Simulation summary

When In4AlAs3Sb2 (space group R3m) (+1.5% biaxial strain in the (0001) plane) is calculated with r2SCAN, the lowest optical phonon at the zone centre (negative if imaginary) is 29.33 cm⁻¹. We ran r2SCAN on IrCu5 (space group R32) and found that its formation energy is 0.07 eV per atom. When IrSnTe4 (space group C2/m) (+3% uniaxial strain along [001]) is calculated with PET-OMAD-S (machine-learned potential), the lowest optical phonon at the zone centre (negative if imaginary) is 54.36 cm⁻¹. We ran MS-B86bl on In3GaSb2As6 (space group P3m1) and found that its density of states within about 0.4 eV of the Fermi level is 0.168 states/eV per atom. When BeHgZnS3 (space group Imm2) ((100) in-plane biaxial strain of +1.5%, no out-of-plane cell relaxation) is calculated with PBEsol, the energy relative to the unstrained cell is 4.806 meV/atom and the mean in-plane stress, positive in tension is 2.598 GPa. When Mg2SiO4 (forsterite, Pnma) is measured, the thermal conductivity is 5.15 W/(m K) (295 K), the thermal conductivity is 3 W/(m K) (ceramic, approximate typical value) and the thermal conductivity is 5.573 W/(m K). We ran PET-OMat-S+D3(BJ) (machine-learned potential) on magnesium orthosilicate (space group P-3m1) and found that its mean lattice thermal conductivity at 300 K is 9.624 W/(m K), its lattice thermal conductivity across the c axis at 300 K is 6.851 W/(m K), its lattice thermal conductivity along the c axis at 300 K is 15.17 W/(m K) and its mean lattice thermal conductivity at 300 K with a single isotope of each element is 9.828 W/(m K). We ran r2SCAN on InGa6As7 (space group I-4m2) and found that its electron effective mass is 0.04 electron masses. When Y2Ir2Cu (space group Immm) is calculated with PET-OMat-S (machine-learned potential), the formation energy is -0.69 eV per atom. When BeZn3Te4 (space group P-4m2) ((100) biaxial strain, ε = -2.4%) is calculated with DD-RSH-CAM+SOC, the theoretical band gap is 2.32 eV. We ran MACE-MPA-0+D3(BJ) (machine-learned potential) on SrPbTeO6 (space group P312) and found that its elastic constant C44 is 34.02 GPa, its Poisson's ratio (Hill average) is 0.295, its longitudinal speed of sound in a polycrystal is 4.638 km/s, its transverse speed of sound in a polycrystal is 2.499 km/s and its elastic Debye temperature is 332.5 K. When A15 Mo3Si (space group Pm-3n) is calculated with PBEsol (remark: without LO-TO splitting), the highest zone-center phonon is 339 cm⁻¹. We ran HSEsol+SOC on Zn4In3HgAl4 (space group I4mm) (remark: doubtful: it includes the strain energy of another functional's geometry) and found that its energy of mixing from ZnInAl and ZnHgAl in the P4/nmm structure is 0.219 meV/atom. When In2BiSe (space group R-3m) is calculated with rev-vdW-DF2, the formation energy is -0.17 eV per atom. We ran PBEsol on TaCoRh (space group C2/m) ((001) biaxial strain, ε = -1%) and found that its volume is 13.4 Å³ per atom. We ran r2SCAN on TaW5 (space group Cmmm) (pressure: 3 GPa) and found that its density of states within about 0.2 eV of the Fermi level is 0.341 states/eV per atom. We ran r2SCAN on Cd3Sc3As3SeS2 (space group Cm) and found that its formation energy is -1.00 eV per atom. We ran HISS on Al4BNP4 (space group R3m) and found that its volume is 16.3 Å³ per atom. In the lab, unstrained MnTe (NiAs type, P63/mmc) shows an ordered moment of 5 μB (for Mn). We ran r2SCAN on MnTe (space group F-43m) (on the lattice of MgTe) and found that its largest spin moment on one atom is 4.672 μB. When Tl2Ga2S3Se (space group R3m) is calculated with r²SCAN+D3(BJ), the hole mass (harmonic mean over directions) is 0.176 m_e. We ran vdW-DF3-opt1 on ZrAgGa2 (space group P4/mmm) (pressure: 3 GPa) and found that its density of states within about 0.2 eV of the Fermi level is 0.353 states/eV per atom and its mean Fermi velocity is 6.306 10⁵ m/s. When FeMn2Pt2Ni4 (space group Immm) is calculated with r2SCAN (remark: not the ground state; doubtful), the elastic Debye temperature is 361.0 K. In experiments on Mn2B (I4/mcm), the volume is 9.29 Å³/atom (diffraction). We ran r2SCAN on dimanganese boride (space group I4/mcm) and found that its volume is 8.6 Å³ per atom. When Ba2Ag (space group Amm2) is calculated with HISS, the theoretical band gap is 0.00 eV. We ran r²SCAN+D3(BJ) on calcium orthogermanate (space group Fddd) and found that its formation energy is -2.83 eV per atom.